First-principles data

MEAM (force field) run on platinum, +2% uniaxial deformation along [001] finished: E_strained − E_unstrained = 2.828 meV/atom, σ (uniaxial, tension positive) = 3.085 GPa
r²SCAN+rVV10 run on monoclinic CaMnBr6 in C2 finished: average electron effective mass = 1.16 mₑ
r²SCAN+D3(BJ)-ATM+SOC run on monoclinic YAlCl6 in C2 finished: average electron effective mass = 1.30 mₑ
vdW-DF3-opt2 run on trigonal HfTa3Nb2C6 in P3m1 finished: average volume per atom = 11.3 Å^3/atom
DFT-PBEsol run on triclinic TaWNb8 in P-1 finished: density of states N(E) averaged over approximately EF ± 0.4 eV = 1.250 states/eV per atom, Voigt–Reuss–Hill shear modulus = 41.86 GPa, Young's modulus (Voigt–Reuss–Hill average) = 117.2 GPa, highest Γ-point phonon frequency of the simulation cell = 214.5 cm-1, enthalpy of mixing ΔH_mix from the C2/m end members WNb4 and TaNb4 = -4.854 meV/atom, νH = 0.400
r²SCAN+rVV10 run on tetragonal CrCu5 in P4/mmm (remark: not the ground state; doubtful) finished: density of states N(E) averaged over approximately EF ± 0.2 eV = 0.500 states/eV per atom
DFT-r2SCAN run on tetragonal Sr2HfS4 in I4/mmm (remark: doubtful) finished: average electron effective mass = 0.27 mₑ
DFT-PBEsol run on tetragonal Ag2GaBSe4 in I-4 finished: highest Γ-point phonon frequency of the simulation cell = 541.9 cm-1
optB88-vdW run on monoclinic tungsten pentafluoride in C2/c (remark: without LO-TO splitting) finished: highest phonon wavenumber at q = 0 (without LO–TO splitting) = 708 cm-1 [measured: WF5 (C2/m): highest zone-centre phonon 751 cm⁻¹ (powder, 295 K, ATR infrared spectroscopy)]
vdW-DF-C09 run on tetragonal SrPtZnAl2 in I4mm finished: average volume per atom = 20.1 Å^3/atom
DFT-HSE06 run on tetragonal HfZr2As4 in I-42d finished: calculated bandgap = 0.00 eV
DD-r²SCANH run on CaCl2-type platinum dioxide finished: calculated lowest direct bandgap = 1.336 eV
DFT-HSE06 run on Zn4TeSe3 in Cm finished: incompressibility = 34 GPa
DFT-PBEsol run on omega-phase niobium finished: density of states N(E) averaged over approximately EF ± 0.2 eV = 0.922 states/eV per atom, average vF = 4.526 10⁵ m/s
DFT (LDA) run on hexagonal InSH in P-6m2, in the LaSH lattice finished: density of states N(E) averaged over approximately EF ± 0.2 eV = 0.497 states/eV per atom, average vF = 4.756 10⁵ m/s
DFT-PBEsol run on cubic CaYPdAg in F-43m finished: density of states N(E) averaged over approximately EF ± 0.2 eV = 0.619 states/eV per atom, average vF = 6.382 10⁵ m/s, Voigt–Reuss–Hill shear modulus = 27.72 GPa, Young's modulus (Voigt–Reuss–Hill average) = 73.51 GPa, second-order elastic constant C11 = 102.6 GPa, second-order elastic constant C12 = 54.18 GPa